Computed values

Q: What does vdW-DF give for orthorhombic TaAu$_{2}$Pd (Pmmn)?
A: The volume is 18 Å³ per atom.

Task: estimate the HSE12 result for monoclinic La$_{3}$Cu$_{2}$Li$_{4}$ (C2/m).
Answer: volume 25 Å³ per atom

Q: What does MACE-MPA-0+D3(BJ) (machine-learned potential) give for Pb3O4 (Pbam)?
A: The volume is 17 Å³ per atom.
Experimentally, Pb3O4 (P42/mbc) has a volume of 18.20 Å³/atom (293 K, diffraction).

Q: What does PET-OMAD-S (machine-learned potential) give for tetragonal LaZnAl$_{2}$Ge (I4mm)?
A: The volume is 19 Å³ per atom.

Task: estimate the r2SCAN meta-GGA result for tetragonal Au$_{2}$In$_{4}$Sn (I4mm) (-1.2% uniaxial strain parallel to [001]).
Answer: volume 23 Å³ per atom

Q: What does r2SCAN+D4 give for monoclinic C$_{7}$H$_{8}$S (P2$_{1}$) ((010) in-plane biaxial strain of +2.4%)?
A: The volume is 11 Å³ per atom.

Q: What does PET-OMat-S (machine-learned potential) give for monoclinic Mn$_{2}$Pd$_{3}$Ni (C2/m)?
A: The volume is 14 Å³ per atom.

Task: estimate the r2SCAN meta-GGA result for monoclinic Sb$_{3}$Se$_{2}$S$_{2}$ (C2/m).
Answer: volume 29 Å³ per atom

Q: What does HSE06 hybrid DFT give for PbHfO3 (I4/mcm)?
A: The volume is 14 Å³ per atom.
Experimentally, PbHfO3 (Pbam) has a volume of 14.12 Å³/atom (diffraction).

Q: What does MACE-MPA-0 (machine-learned potential) give for monoclinic Zr$_{2}$InTe$_{4}$ (P2/m)?
A: The volume is 34 Å³ per atom.

Q: What does HSE06+D3(BJ) give for monoclinic C$_{4}$H$_{5}$F$_{2}$NO$_{2}$ (P2$_{1}$/c) (at a pressure of 3 GPa)?
A: The volume is 8 Å³ per atom.
In experiments on C4H5F2NO2 (P21/c) at ambient pressure, the volume is 9.49 Å³/atom (293 K, diffraction).

Q: What does r2SCAN+SOC give for Y2Ir6B (Fm-3m)?
A: The volume is 15 Å³ per atom.

Q: What does MS0 give for Hf3IrAu2Al3 (P-62m) (at 12 GPa)?
A: The volume is 16 Å³ per atom.

Q: What does DFT (PBEsol) give for hexagonal Pd$_{5}$AuGe$_{3}$ (P6$_{3}$/mcm) (at a pressure of 2.5 GPa)?
A: The volume is 15 Å³ per atom.

Q: What does DFT (PBEsol) give for trigonal AlB$_{7}$P$_{6}$As$_{2}$ (P3m1)?
A: The volume is 13 Å³ per atom.

Task: estimate the DFT (PBEsol) result for rhombohedral Hg$_{7}$Se$_{6}$Te (R3m).
Answer: volume 30 Å³ per atom